Calculated properties

r2SCAN meta-GGA predicts that an isolated sheet of Mo₂WTa₂S₁₀ has a lattice constant a of 3.260 angstrom, a cell length b of 14.22 angstrom and a thickness d from the bottommost to the topmost atom of 3.109 angstrom.
When HoH2O2Cl (P21/m) is measured, the volume is 11.86 Å³/atom (140 K, diffraction). SevenNet-l3i5 (machine-learned potential) gives HoH₂O₂Cl (P2₁/m, No. 11) an average volume per atom of 12 Å3/atom.
PET-OMat-S (machine-learned potential) predicts that Al₃PtRu₂ (Cmmm, No. 65) has a lowest optical phonon frequency at Γ (imaginary shown as negative) of 105.9 cm^-1.
DFT-LDA predicts that the (112̄0) surface plane of wurtzite copper hydride (thickness t = 7.1 Å) has an IP of 4.8 eV.
HSE06 hybrid DFT gives cadmium at the aluminum position (12-fold site) in Al₅RhY (P4/mmm, No. 123) (Cd doping level: 10%) a DOS near EF (about ±0.4 eV) of 0.229 states/eV per atom.
DFT (PBEsol) predicts that nitrogen at the oxygen position in pyrite-type iridium oxide (1/16 substitution) has an energy of substitution of 1.7 eV.
HSE06 hybrid DFT gives F substituting for O in CsK4CuO2Se (P4/mmm) (1 in 8) a calculated largest energy gap near the Fermi level of 1.940 eV, a calculated gap between the highest occupied and lowest unoccupied levels of 0.000 eV, a total spin magnetic moment of the cell of 1 μB and a highest spin magnetic moment among all atomic sites of 0.149 μB.
DFT (PBEsol) gives the (112̄0) surface plane of Cu₃YP₂ (P3̄m1, No. 164) (thickness t = 5.9 Å) a surface energy γ of 1.3 J/m².